Computed values

Compound & Space group & expt. & Method & Result \\
\hline
chalcopyrite lithium aluminum ditelluride & - & - & HSE06+D3 & computed smallest direct gap 2.94 eV; computed E$_{gap}$ with SO coupling 2.69 eV; volumetric mass density 4.29 g/cm3; energy above the lowest-energy combination of other phases -49 meV atom⁻¹ \\
Ca2Sb2O7 & Imma & - & HSE & computed smallest direct gap 4.08 eV \\
beta-AsLiSe$_2$ & - & band gap = 1.11 eV (powder) & HSE & computed smallest direct gap 1.36 eV; computed E$_{gap}$ with SO coupling 1.24 eV \\
monoclinic MgO$_{10}$P$_2$Ti$_2$ & #14 & band gap = 3.37 eV (powder, diffuse reflectance) & HSE & computed smallest direct gap 5.19 eV \\